{"formula": "BaScMg4", "sg": "F-43m", "xc": "DFT-r2SCAN", "calculated bandgap [eV]": 0.00}
{"formula": "NbCo9Al2", "sg": "P4/mmm", "xc": "DFT-r2SCAN", "calculated bandgap [eV]": 0.00}
{"formula": "Cs2EuMgSb2", "sg": "P-4m2", "xc": "DFT-HSE06", "calculated bandgap [eV]": 1.54}
{"formula": "La3ScAl2O9", "sg": "P-3m1", "xc": "DFT-HSE06", "calculated bandgap [eV]": 4.59}
{"formula": "NaInWF6", "sg": "P-31c", "xc": "r2SCAN+U", "calculated bandgap [eV]": 2.01}
{"formula": "α-copper(I) gallium oxide", "xc": "DFT-HSE06", "calculated bandgap [eV]": 2.45, "experiment": "band gap 2.55 eV (powder, optical absorption)"}
{"formula": "InAlCrF6", "sg": "C2", "xc": "DFT-HSE06", "calculated bandgap [eV]": 3.84}
{"formula": "ICl3 (iodine(III) chloride)", "sg": "P-1", "xc": "DFT-HSE06", "calculated bandgap [eV]": 2.58}